Computed values

formula  symmetry  system  theory  remark  result  experiment
4H-SiC  -  -  r2SCAN meta-GGA  without LO-TO splitting  highest zone-center phonon 929 cm⁻¹  SiC (3-layer polytype, F-43m): highest zone-centre phonon 795 cm⁻¹ (Raman)
AlTcGe  P4/nmm  -  HSE06 hybrid DFT  -  calculated least direct gap 1.40 eV  -
perovskite GaLuO₃  -  -  r2SCAN meta-GGA  -  magnetic moment 0.00 μB per atom  -
GaFe₃AsTe₃  P-3m1  -  r2SCAN meta-GGA  -  volume 23.2 Å³ per atom  -
RuO₂  Pbcn  -  r2SCAN+rVV10  -  magnetic moment 0.00 μB per atom  -
Mn₂CoCsO₆  P-31m  temperature: 300  Boltzmann equation in r2SCAN+U  -  mean width of the phonons, as a share of their frequency, in r2SCAN+U at 300 K 0.7 %; share of the lattice thermal conductivity that is tunnelling between modes at 300 K by the Boltzmann equation in r2SCAN+U 1.34 %  -
Sn₂In₆Cd₂AsP₉  P2  -  r2SCAN+rVV10  -  calculated band gap 0.70 eV  -
Al₁₇Ga₃TcMo₂Nb  P312  -  r2SCAN meta-GGA  -  volume 15.2 Å³ per atom  -
Ti₆CsGe₆Te₆  Fmmm  -  r2SCAN meta-GGA  -  density 5.29 g/cm³; energy above competing phases 16 meV/atom; cohesive energy 4.15 eV/atom; states at Fermi level 0.34 per eV per atom  -
Fe₂NaCsSi₂O₈  P2₁  -  r2SCAN+U+rVV10  -  magnetic moment 0.00 μB per atom  -
Sb4TeS5  Pmn21  -  r2SCAN+D4  -  shear modulus 11 GPa; Young's modulus 27 GPa  -
SnMgLi  F-43m  -  r2SCAN+rVV10  -  volume 24.6 Å³ per atom  -